C<sub>4</sub>H<sub>8</sub>N<sub>2</sub>O<sub>3</sub> (P2<sub>1</sub>) (pressurized to 2 GPa) was studied in DSH, where its calculated minimum direct energy gap equals 8.642 eV.
Within HSE06, Au2CoSn (P4/mmm) (remark: doubtful: the run may have ended in a false, metastable or unconverged electronic or spin state) is found to have a magnetization M of 0.6 μB/atom.
Within r2SCAN, Ru2Ni6Si3Ge (Pm) is found to have an atomic volume of 12 Å3/atom.
CdSiCl<sub>6</sub> (R-3) was studied in optB86b-vdW, where its CBM effective mass equals 0.48 m_e.
Within HSE06, YPt2B2C (I4/mmm) is found to have a bulk elastic modulus of 220 GPa.
MoSiC2 (P-4m2) (at 2.5 GPa) was studied in SevenNet-0 (machine-learned potential), where its lowest optical-branch frequency at the BZ center (negative for an imaginary mode) equals 158.9 cm-1.
cassiterite (tin dioxide) (under biaxial strain of -1.5% in the (100) plane) was studied in MACE-MPA-0 (machine-learned potential), where its atomic volume equals 12 Å3/atom. In experiments on unstrained SnO2 (P42/mnm), the volume is 11.91 Å³/atom (diffraction).
NiV<sub>5</sub>Si<sub>2</sub> (P-4m2) was studied in HSE06 (remark: doubtful: it includes the strain energy of another functional's geometry), where its formation enthalpy equals -0.5 eV per atom.